With r2SCAN, we obtain for c-boron arsenide (-3% uniaxial strain parallel to [001]) a calculated smallest direct gap of 3.048 eV. Experimentally, unstrained BAs (zinc blende, F-43m) has a smallest direct gap of 4.12 eV (300 K, spectroscopic ellipsometry). With DD-PBE0, we obtain for LuAP in R32 a calculated smallest direct gap of 7.122 eV.